Computed values

| Crystal | Symmetry | System | measured | Theory | Remark | Result |
|---|---|---|---|---|---|---|
| alpha-CaF₂ | - | - | thermal conductivity 10 W/(m K) (300 K), thermal conductivity 9.71 W/(m K) (fluorite) | r2SCAN | - | lattice thermal conductivity along a at 300 K by the Boltzmann equation in r2SCAN 10.93 W/(m K); lattice thermal conductivity along b at 300 K by the Boltzmann equation in r2SCAN 10.93 W/(m K); lattice thermal conductivity along c at 300 K by the Boltzmann equation in r2SCAN 10.93 W/(m K); free path beyond which half of the heat is carried at 300 K by the Boltzmann equation in r2SCAN 9.1 nm; mean lattice thermal conductivity with one isotope of each element at 300 K by the Boltzmann equation in r2SCAN 10.99 W/(m K); share of the heat-carrying phonons' scattering that is by four-phonon collisions at 300 K by the Boltzmann equation in r2SCAN 12.2 % |
| In4Se3S | Cm | temperature: 900, bands: hse06, carriers: electrons, doping: 19 | - | strained cells' stresses (r²SCAN+rVV10) | - | longitudinal modulus, as AMSET was given it 49 GPa |
| Ti2GeC MAX phase | P63/mmc | - | - | isotropic Eliashberg theory in r²SCAN | - | superconducting temperature by isotropic Eliashberg theory in r2SCAN, with any correction for spin-orbit coupling 0.2 K |
| Sr2Ti3O8 | C2/m | - | - | r2SCAN | - | density 4.84 g/cm³; energy above competing phases 28 meV/atom; cohesive energy 6.50 eV/atom |
| Sn₂ZnCdAs₄ (102) | #82 | - | - | r²SCAN+rVV10 | - | surface energy 0.76 J/m2 |
| Cu₇Pd₆ | #139 | - | - | r2SCAN | - | volume 13.1 Å³/atom |
| telluronevskite (Bi₃TeSe₂) | - | - | - | r²SCAN+D4 | - | bulk modulus 32 GPa |
| FeSi-type RuGe | - | - | band gap 0.15 eV (B20 cubic, ceramic, electrical resistivity) | HSE06 with spin-orbit coupling | - | band gap with spin-orbit coupling in HSE06 0.51 eV; spin splitting at the valence edge in HSE06 85 meV; spin splitting at the conduction edge in HSE06 95 meV; valley splitting of the valence edge in HSE06 85 meV; excess of the least direct gap over the band gap with spin-orbit coupling in HSE06 0.09 eV |
| Ni₂BaGe | #59 | - | - | r2SCAN | - | bulk modulus 66 GPa |
| Zr6AgIn | Pm-3 | - | - | r²SCAN with the coupling to phonons | - | Sommerfeld coefficient γ in r2SCAN 28.12 mJ/(mol K²) |
| In2AsS | P4/mmm | - | - | r2SCAN | - | logarithmic mean energy of the phonons that couple in r2SCAN 15.9 meV; London penetration depth without defects in r2SCAN 40 nm; coherence length without defects in r2SCAN 1271 nm; spread of the superconducting gap over the Fermi surface in r2SCAN 84 %; product of λ and the phonons' mean square energy in r2SCAN 145 meV² |
| CdAs₂ | #194 | - | - | optB86b-vdW | - | net moment 0.00 μB/atom |
| InRbO | #12 | - | - | r²SCAN, of the electrons alone, at long wavelengths | - | birefringence 0.299; refractive index 2.226 |
| BiYO₄ | #13 | - | - | r2SCAN | - | electronic permittivity by r2SCAN 5.55 |
| MnCrP₂O₈ | #11 | - | - | r²SCAN, with a whole hole | - | cross-section at the first peak of the O K edge with a whole hole 0.380 Mb; first peak of the O K edge with a whole hole 532.74 eV; first inflection of the O K edge with a whole hole 530.9 eV; tallest peak of the O K edge with a whole hole 537.1 eV |
| PdRb₂F₅ | #123 | - | - | r2SCAN | - | net moment 0.00 μB/atom |
| Zn₈Te₇Se | #111 | - | - | HSE06 | - | theoretical band gap 2.22 eV |
| TmAG (Al₅Tm₃O₁₂) | - | - | - | HSE06+D3 | 4f levels left out | theoretical band gap 6.59 eV |
| InCd₂CuSe₄ | #8 | - | - | r²SCAN+rVV10 | - | net moment 0.00 μB/atom |
| Sn₄Au₄Ba₃ (105) | #71 | - | - | r2SCAN | - | work function 3.49 eV |
| Al₃ScN₄ | #38 | - | - | HSE06 | - | theoretical band gap 4.13 eV |
| Sn₃In₈Sr₃ | #71 | - | - | r²SCAN+rVV10 | - | shear modulus 15 GPa; Young's modulus 41 GPa |
| SrZnVP₂O₈ | #2 | - | - | r²SCAN+DMFT at 600 K with no U on the anions | - | photon energy at which an insulator's absorption reaches 5 per μm by DMFT 6.3 eV; solar absorptance of a 200 nm film by DMFT 0.3 %; absorption coefficient at 633 nm by DMFT 0.0 per μm; reflectance at 633 nm by DMFT 8 %; gap of the paramagnet in DMFT's optics 2.6 eV |
| CdK₄P₂ | #166 | - | - | HSE06 | - | net moment 0.00 μB/atom |
| SnCu₂Se₂S | #9 | - | - | HSE06 | - | theoretical least direct gap 0.52 eV; density 5.36 g/cm³ |
| AlIn₃P₄ | #121 | - | - | r²SCAN+rVV10 | - | net moment 0.00 μB/atom |
| ZnLa₃O (221) | #221 | - | - | r²SCAN+rVV10 | - | surface energy 1.11 J/m2 |
| HfRh₂Si (110) | #225 | - | - | r2SCAN | - | work function 4.13 eV |
| V₂Ti₃Si₃ (101̄1) | #193 | - | - | r2SCAN | - | surface energy 2.53 J/m2 |
| MgCu₂GeSe₄ | #121 | - | - | r²SCAN with the gap of HSE06, with independent particles | - | highest principal refractive index at 1550 nm 3.04 |
| AlAgTeS (010) | #9 | - | - | r²SCAN+rVV10 | - | ionization energy 5.68 eV |
| Al₃Ba₂Si | #25 | - | - | phonons alone in r²SCAN, at 300 K | - | mean free path of electrons at 300 K in r2SCAN, with any correction for spin-orbit coupling 3.5 nm; phonon-limited resistivity at 300 K in r2SCAN, with any correction for spin-orbit coupling 88.91 μΩ cm |